MgAl2S4 (R-3m) / G0W0 with the Bethe-Salpeter equation (from r2SCAN) (remark: estimated for the indirect exciton, with the direct one at 3.83 eV) / calculated optical gap by G0W0 and the Bethe-Salpeter equation: 3.68 eV [lab value: MgAl2S4 (Pnma): band gap = 4.33 eV (single crystal, 13 K, optical absorption)]
B1 O6 Sc3 (Pnma) / G0W0 with the Bethe-Salpeter equation (from r2SCAN) (remark: estimated for the indirect exciton, with the direct one at 6.17 eV) / calculated optical gap by G0W0 and the Bethe-Salpeter equation: 5.97 eV
K2ZrO3 (Pnma) / G0W0 with the Bethe-Salpeter equation (from r2SCAN) / calculated optical gap by G0W0 and the Bethe-Salpeter equation: 5.21 eV / energy of the lowest direct exciton by G0W0 and the Bethe-Salpeter equation: 5.22 eV / calculated binding energy of the exciton that the optical gap counts: 0.88 eV
fluorite cadmium fluoride (Fm3̄m) / G0W0 with the Bethe-Salpeter equation (from r2SCAN) (remark: estimated for the indirect exciton, with the direct one at 6.45 eV) / calculated optical gap by G0W0 and the Bethe-Salpeter equation: 5.75 eV [lab value: band gap = 8.0 eV (approximate value)]
ordered Mg₀.₂₅Zn₀.₇₅Se (I4̄2m) / G0W0 with the Wannier-Mott model (from r2SCAN) (remark: with the binding by the Wannier-Mott model) / calculated optical gap by G0W0 and the Bethe-Salpeter equation: 3.11 eV / energy of the lowest direct exciton by G0W0 and the Bethe-Salpeter equation: 3.11 eV
Ca2Ti3O8 (C2/m) / G0W0 with the Bethe-Salpeter equation (from r2SCAN) (remark: estimated for the indirect exciton, with the direct one at 4.27 eV) / calculated optical gap by G0W0 and the Bethe-Salpeter equation: 4.09 eV
wurtz-stannite Li₂CdGeS₄ / G0W0 with the Wannier-Mott model (from r2SCAN) (remark: with the binding by the Wannier-Mott model) / calculated optical gap by G0W0 and the Bethe-Salpeter equation: 3.94 eV / energy of the lowest direct exciton by G0W0 and the Bethe-Salpeter equation: 3.94 eV [lab value: band gap = 3.1 eV]
yttrium scandate (YScO₃) (Ibca) / G0W0 with the Bethe-Salpeter equation (from r2SCAN) / calculated optical gap by G0W0 and the Bethe-Salpeter equation: 5.70 eV / energy of the lowest direct exciton by G0W0 and the Bethe-Salpeter equation: 5.72 eV / calculated binding energy of the exciton that the optical gap counts: 0.54 eV [lab value: YScO3 (amorphous): band gap = 6.0 eV (film)]